When the (110) facet of Bi₃InTe₆ (Cmc2₁) (9.6 Å slab) is calculated with SCAN+rVV10, the electron affinity is 4.56 eV.
When the (110) facet of cesium hexafluorotitanate(IV) (Fm3̄m) (12.7 Å slab) is calculated with HSE06 hybrid DFT, the theoretical band gap E_g is 7.13 eV.
When CdMg₃O₈Sn₂ (Pm) is calculated with SevenNet-l3i5 (machine-learned potential), the G_Hill is 60.59 GPa, the E_VRH is 154.9 GPa, the ω_max(Γ) of the simulation cell is 638.3 cm⁻¹, the excess enthalpy over a mechanical mixture of Pbam Cd₂SnO₄ and Pbam Mg₂SnO₄ is 18.96 meV atom⁻¹, the Poisson's ratio (Hill) is 0.279 and the longitudinal wave speed c_L in a polycrystal is 6.037 km s⁻¹.
When the (110) facet of Ir₃Sc₂Y (P4/mmm) (6.8 Å slab) is calculated with GGA-PBEsol, the γ_surf is 1.85 J/m2.
We ran vdW-DF2 on a neutral vacant As site (site 2 of 3) in AlAs₃Ga₄N₂ (R3m) (30-atom cell, μ_i = μ_i(pure element)) (remark: doubtful: it includes the strain energy of another functional's geometry) and found that its formation energy E_f is 0.06 eV.
We ran HSE06 hybrid DFT on a neutral vacant N site (next to 2 Li, 2 Nb and 2 Sc) in LiN₄NbSc₂ (Fmm2) (32-atom cell, μ_i = μ_i(pure element)) (remark: doubtful: it includes the strain energy of another functional's geometry) and found that its formation energy E_f is 2.67 eV.
When the (110) facet of AlTi₂Zn (P4/mmm) (3.9 Å slab) is calculated with DFT-LDA, the work function φ is 3.48 eV.
We ran HISS on B₄HfNb₅ (P4/m) and found that its V/N is 12.8 Å^3/atom.
We ran r2SCAN meta-GGA on InGa3PBi3 (Amm2) and found that its V/N is 30.2 Å^3/atom.
When neutral B at an interstitial site in Ga₉Sc₂Zr (P4/mmm) (48-atom cell, μ_i = μ_i(pure element)) is calculated with SG4 (remark: doubtful: it includes the strain energy of another functional's geometry), the formation energy E_f is 1.84 eV.
We ran HSE06 hybrid DFT on the (010) facet of BiO₈SbSc₂ (Cmmm) (3.5 Å slab) and found that its theoretical E_g (direct) is 2.519 eV.
When ZrFe4Si2 (P42/mnm) is calculated with GGA-PBEsol, the unit-cell edge length a is 6.841 Å, the c-axis lattice parameter is 3.663 Å, the crystal density is 7.182 g/cm3, the avg. NN distance r_NN is 2.343 Å and the Si–neighbour distance averaged over the 6 closest atoms is 2.305 Å. Experiment gives it a = 6.992, c = 3.755 Å (tetragonal ZrFe4Si2-type, powder x-ray diffraction) and a density of 6.63 g/cm³.
We ran HSE06+D3(BJ) on S-site N (site 2 of 2) in S₂Se₆TaW₃ (P3m1) (on 1 of 6 sublattice sites) (remark: doubtful: it includes the strain energy of another functional's geometry) and found that its ΔE_sub is 2.39 eV.
When Sc-site Ti (site 3 of 3) in ordered Mg₀.₂Zn₀.₈Sc (P4/mmm) (on 1 of 20 sublattice sites) is calculated with r2SCAN meta-GGA, the unit-cell edge length a is 3.334 Å, the c-axis lattice parameter is 17.35 Å, the average nearest-neighbor distance at the 13-coordinate dopant site is 3.094 Å and the change in cell volume per atom is -0.931 %.
We ran PET-OMat-S (machine-learned potential) on Ag₆CaY₂ (P6/mmm) and found that its second-order elastic constant C44 is 15.73 GPa, its Poisson's ratio (Hill) is 0.363, its longitudinal wave speed c_L in a polycrystal is 3.354 km s⁻¹, its polycrystalline shear wave velocity is 1.555 km s⁻¹ and its θ_D from elastic constants is 183.9 K.
When the (112̄0) facet of NiRuSi₃W (R3m) (3.9 Å slab) is calculated with PBEsol+DMFT, the largest paramagnetic-state d-shell local moment at long times is 0.077 μB, the highest instantaneous on-site magnetic moment of the d electrons is 1.442 μB and the quasiparticle mass renormalization is 1.062.
When Te-site P (site 1 of 2) in BaIn₂Te₄ (Cccm) (on 1 of 16 sublattice sites) is calculated with Hartree-Fock, the theoretical largest energy gap near the Fermi level is 7.051 eV and the theoretical energy of the lowest unoccupied state relative to the highest occupied state is 7.051 eV.
We ran SCAN on Ni-site Pt (site 1 of 2) in delta-dinickel silicide (on 1 of 16 sublattice sites) (remark: doubtful: it includes the strain energy of another functional's geometry) and found that its ΔE_sub is -0.08 eV.
When Nb-site Zr in tin niobate (C2/c) (25% Zr-doped) is calculated with r²SCAN+D3(BJ), the net magnetic moment of the simulation cell (spin only) is 1 μB and the maximum site-projected spin moment is 0.156 μB.
We ran r²SCAN+SOC on Ca₂Ge₂Pt (C2/m) and found that its average DOS within approximately ±0.4 eV of the Fermi level is 0.389 states/eV per atom.
When a neutral N interstitial in Al₅N₆Sc (P3m1) (48-atom host supercell) is calculated with GGA-PBEsol, the net magnetic moment of the simulation cell (spin only) is 1 μB and the maximum site-projected spin moment is 0.263 μB.
When In-site Pb in Al₅AsInN₅ (P3m1) (on 1 of 4 sublattice sites) is calculated with r2SCAN meta-GGA, the average DOS within approximately ±0.4 eV of the Fermi level is 0.076 states/eV per atom.
When Al-site Cd in AlCa₂O₄ (I4/mmm) (on 1 of 5 sublattice sites) is calculated with HSE06 hybrid DFT, the ΔE_sub is 6.52 eV.
We ran DFT-LDA on the (11-20) surface of Ta2CN (P-6m2) (6.0 Å film) and found that its work function φ is 4.24 eV.
When Ga-site In in Cu₂GaLa₂ (P4/mbm) (on 1 of 6 sublattice sites) is calculated with DFT-LDA, the average DOS within approximately ±0.4 eV of the Fermi level is 0.765 states/eV per atom.
We ran MS2 on the (010) facet of BeCl₃Rb (Cmc2₁) (6.9 Å slab) and found that its electron affinity is 1.04 eV.
When HfNbSSeTe₂ (P1) is calculated with HSE06+D3(BJ) (remark: doubtful: the average over energy may be far from the value at the Fermi level itself, and can even change the other way), the average DOS within approximately ±0.4 eV of the Fermi level is 0.393 states/eV per atom.
When SrCa3Ru2Ga2 (Cm) is calculated with PET-OMAD-S (machine-learned potential), the polycrystalline shear wave velocity is 2.198 km s⁻¹ and the θ_D from elastic constants is 237.8 K.
When AgBaLaS₃ (P2₁/m) is calculated with MACE-MPA-0 (machine-learned potential), the K_0 is 54 GPa.
We ran r2SCAN meta-GGA on Al-site Pb in Heusler AlFe₂Mn (Fm3̄m) (on 1 of 8 sublattice sites) (remark: not the ground state) and found that its average DOS within approximately ±0.4 eV of the Fermi level is 0.987 states/eV per atom, its spin polarization around the Fermi energy is -49.45 %, its net magnetic moment of the simulation cell (spin only) is 62.34 μB and its maximum site-projected spin moment is 2.949 μB.
When N-site O in rock-salt zirconium(III) nitride (Fm3̄m) (on 1 of 16 sublattice sites) is calculated with MACE-MPA-0 (machine-learned potential), the ΔE_sub is -1.61 eV.
We ran HSE06 hybrid DFT on the (110) facet of ThSi2-type yttrium disilicide (I4₁/amd) (13.8 Å slab) and found that its theoretical band gap E_g is 0.00 eV. In the lab, bulk YSi2 (phase not stated) shows a band gap of 0 eV (metallic, no gap).